[r2SCAN meta-GGA] In2BiTe (indium bismuth telluride) (Cmcm, #63): volume = 33 Å³/atom
[r2SCAN meta-GGA] InAl3P2As2 (Amm2), neutral Al vacancy (site 1 of 2), 32-atom cell: calculated widest gap near the Fermi level = 0.214 eV, calculated gap between filled and empty levels = 0.148 eV
[MS-PBEl] ordered Ta0.25Nb0.75B (Pm-3m, #221): density of states within about 0.4 eV of the Fermi level = 0.210 states/eV per atom, energy of mixing from TaB and NbB in the Fm-3m structure = -1.363 meV/atom
[HISS] Ni-Ag-Cu-Al compound Ni2AgCuAl6 (P3m1, #156), neutral antisite Al on the Ni sublattice (Al_Ni) (site 1 of 2), cell size N_atoms = 40: density of states within about 0.4 eV of the Fermi level = 0.190 states/eV per atom
[GGA-PBEsol] SiGe17C2 (Pm), far pair: density of states within about 0.4 eV of the Fermi level = 0.098 states/eV per atom, interaction energy of the pair (negative for attraction) = 0.003 eV
[r2SCAN meta-GGA] Ca3Al2Ge4 (calcium aluminum germanide) (C2/m, #12), (1 1 0) surface, d_slab = 3.8 Å: mean distance to the nearest neighbour = 2.619 Å, distance between the film's outermost nuclei = 2.735 Å, shortest distance between two atoms = 2.436 Å
[r2SCAN+SOC] Rh-Ni compound RhNi (I41/amd, #141), (1 0 0) surface, d_slab = 3.6 Å: density of states within about 0.2 eV of the Fermi level = 1.218 states/eV per atom, largest spin moment on one atom = 1.040 μB, largest orbital moment on one atom, in size = 0.089 μB
[HISS] ordered InP0.4Sb0.6 (0 1 0) surface (Immm, #71), d_slab = 11.5 Å: work function = 4.5 eV
[TASK] ordered PbSe0.5Te0.5 (1 0 0) surface (Pmmn, #59), d_slab = 17.7 Å: calculated band gap = 1.5 eV; vs measured: bulk PbSe0.5Te0.5 (alloy, Fm-3m): band gap = 0.3 eV (300 K, optical gap)
[r2SCAN meta-GGA] zinc blende cadmium selenide (1 1 0) surface, d_slab = 6.5 Å: ionization energy = 5.9 eV; vs measured: CdSe (phase not stated): ionisation energy = 6.62 eV (single crystal, (110) face, 1x1 surface)
[PET-OMAD-S (machine-learned potential)] Mg-Pd-Au compound Mg2PdAu8 (C2/m, #12), (0 0 1) surface, d_slab = 6.2 Å: surface energy = 1.2 J/m2
[PET-MAD-S 1.6 (machine-learned potential)] W-Pt compound WPt2 (Immm, #71), Na substituting for W (Na_W), substituted fraction x = 1/9: substitution energy = 1.1 eV